First-principles data

Calculations on In4BSb5 in Imm2 (+0.5% biaxial strain in the (001) plane) with HSE06 yield an energy difference ΔE with respect to the unstrained lattice of 0.376 meV atom⁻¹ and a ⟨σ$_∥$⟩ (tension positive) of 0.385 GPa.
Calculations on trigonal TaNbN in P31m, trigonal with MACE-MPA-0 (machine-learned potential) yield a lowest q = 0 optical phonon frequency ν$_{opt}$ (minus sign if imaginary) of 111.0 cm-1.
Calculations on monoclinic AlGa$_3$CO$_4$ in Cc, monoclinic with HSE06 (remark: doubtful: it includes the strain energy of another functional's geometry) yield an energy of mixing ΔE$_{mix}$ (reference states: Al$_4$CO$_4$ and Ga$_4$CO$_4$, both in space group Cmc21) of 3.358 meV atom⁻¹.
Calculations on orthorhombic WMoIrPt in Pmmm, orthorhombic with HSE12 yield a V/N of 14.7 A^3/atom.
With r²SCAN, we obtain for Sr2ZrNbO6 in Pm (on the lattice of Sr2ZrTiO6) an electronic DOS in a window of about ±0.2 eV centered on the Fermi energy of 0.251 states/eV per atom.
Calculations on MgRuCuSn in F-43m with PBEsol yield an electronic DOS in a window of about ±0.2 eV centered on the Fermi energy of 0.508 states/eV per atom, a mean magnitude of the group velocity on the Fermi surface of 5.948 10⁵ m/s, a G$_{Hill}$ of 34.19 GPa, a Hill-averaged Young's modulus of 94.58 GPa, a second-order elastic constant C$_{11}$ of 144.9 GPa and a second-order elastic constant C$_{12}$ of 129.9 GPa.
Calculations on MgCdHg2Te4 in P-42m with LDA yield an incompressibility of 47 GPa.
Calculations on cubic TiAuIn in F$\bar{4}$3m, cubic (+2% isotropic strain within the (001) plane) with PET-OMAD-S+D3(BJ) (machine-learned potential) yield an energy difference ΔE with respect to the unstrained lattice of 8.242 meV atom⁻¹ and a ⟨σ$_∥$⟩ (tension positive) of 3.321 GPa.
With HSE06, we obtain for tetragonal MoNi$_4$ in I4/m, tetragonal (+1.5% isotropic strain within the (001) plane) a lowest q = 0 optical phonon frequency ν$_{opt}$ (minus sign if imaginary) of 180.2 cm-1.
Calculations on tetragonal CaY$_2$SbN in P4/mmm, tetragonal with LDA (remark: doubtful: it includes the strain energy of another functional's geometry) yield a heat of formation of -1.26 eV atom⁻¹.
With BEEF-vdW, we obtain for monoclinic BaSiP$_2$O$_8$ in C2/m, monoclinic a V/N of 12.9 A^3/atom.
With PBEsol, we obtain for BaCaTe2 in P4/mmm a V/N of 37.1 A^3/atom.
Calculations on CaMgLuWO6 in Cm with r²SCAN yield an avg. NN distance at the Lu site (6 neighbors) of 2.192 angstrom.
With PBEsol, we obtain for trigonal LiScTe$_2$ in P3m1, trigonal (remark: doubtful) a one-third of the trace of the high-frequency dielectric tensor of 9.583 and an isotropically averaged refractive index n(λ → ∞) of 3.096.
With LAK, we obtain for cubic MoMn$_2$Al in Fm$\bar{3}$m, cubic (remark: doubtful) a V/N of 15.3 A^3/atom.
With CAM-B3LYP, we obtain for luzonite-type In$_{0.25}$Ga$_{0.75}$N (uniaxially strained by +2% along [110], zero transverse strain) a computed minimum vertical band gap of 4.856 eV. In experiments on In0.25Ga0.75N (alloy, P63mc), the band gap is 2.55 eV (film, 105 nm, 295 K, optical transmission).
With r²SCAN+SOC, we obtain for monoclinic zinc tungstate (+1% [010] uniaxial strain) an energy difference ΔE with respect to the unstrained lattice of 0.489 meV atom⁻¹ and a uniaxial stress σ (positive in tension) of 1.410 GPa.
With HSE06, we obtain for orthorhombic In$_2$Sc$_2$Ni in Fmmm, orthorhombic an electronic DOS in a window of about ±0.4 eV centered on the Fermi energy of 0.570 states/eV per atom and a highest Gamma-point phonon wavenumber of the calculated cell of 239.0 cm-1.
Calculations on Hf2ZrTiO8 in Cmm2 with HSE06 yield a lattice constant a of 6.726 angstrom, a b of 6.751 angstrom, a lattice parameter c of 6.312 angstrom, a calculated density of 7.232 g/cc and an average nearest-neighbor distance ⟨d$_{NN}$⟩ of 2.013 angstrom.
Calculations on trigonal GaAlNP in P3m1, trigonal (-2.25% [11$\bar{2}$0] uniaxial strain) with SOGGA11 yield an energy difference ΔE with respect to the unstrained lattice of 3.927 meV atom⁻¹ and a uniaxial stress σ (positive in tension) of -3.380 GPa.
Calculations on hexagonal Hf$_2$ZrVN$_4$ in P$\bar{6}$m2, hexagonal with PBEsol yield a second-order elastic constant C$_{33}$ of 543.2 GPa, a second-order elastic constant C$_{44}$ of 102.3 GPa, a Poisson's ratio ν$_H$ in the Hill approximation of 0.285, an isotropic aggregate V$_P$ of 6.588 km s⁻¹, a transverse sound velocity v$_t$ of the polycrystalline aggregate of 3.614 km s⁻¹ and an elastic Debye temperature θ$_D$ of 543.0 K.
With r²SCAN+SOC, we obtain for trigonal InGa$_3$P$_2$Sb$_2$ in P3m1, trigonal (biaxially strained by +3% in the (0001) plane, cell otherwise fixed) an electronic DOS in a window of about ±0.2 eV centered on the Fermi energy of 0.030 states/eV per atom, an energy difference ΔE with respect to the unstrained lattice of 20.75 meV atom⁻¹ and a ⟨σ$_∥$⟩ (tension positive) of 3.997 GPa.
With PET-OMAD-S (machine-learned potential), we obtain for tetragonal Mo$_2$RuAl in P4mm, tetragonal an incompressibility of 224 GPa.
Calculations on Ba3SrCaO5 in Cm with r²SCAN (remark: doubtful) yield a conduction-band effective mass of 0.58 m_e.
With BEEF-vdW, we obtain for Hf2Se in P63/mmc a lowest q = 0 optical phonon frequency ν$_{opt}$ (minus sign if imaginary) of 70.76 cm-1.
With rSCAN, we obtain for MgScAu2 in P4/mmm an electronic DOS in a window of about ±0.2 eV centered on the Fermi energy of 0.443 states/eV per atom and a mean magnitude of the group velocity on the Fermi surface of 7.857 10⁵ m/s.
With PBEsol, we obtain for trigonal SrHgAsH in P3m1, trigonal an elastic Debye temperature θ$_D$ of 240.0 K.
Calculations on cubic KAgGeCl$_6$ in F$\bar{4}$3m, cubic with r²SCAN yield a V/N of 24.2 A^3/atom.
Calculations on Cd2Be2S3Se in R3m with HSE06 yield a computed minimum vertical band gap of 2.649 eV.
Calculations on ScPtAl in P-62m (on the lattice of ScPtGa) with BEEF-vdW yield an electronic DOS in a window of about ±0.2 eV centered on the Fermi energy of 0.687 states/eV per atom.
With PET-MAD-S 1.6 (machine-learned potential), we obtain for rhombohedral BeHg$_2$Zn$_2$S$_5$ in R3m, rhombohedral a heat of formation of -0.67 eV atom⁻¹.
Calculations on ordered CdS₀.₂₅Se₀.₂₅Te₀.₅ in R3m (+1% biaxial strain in (0001), no Poisson relaxation) with PBEsol yield an energy difference ΔE with respect to the unstrained lattice of 1.952 meV atom⁻¹ and a ⟨σ$_∥$⟩ (tension positive) of 1.018 GPa.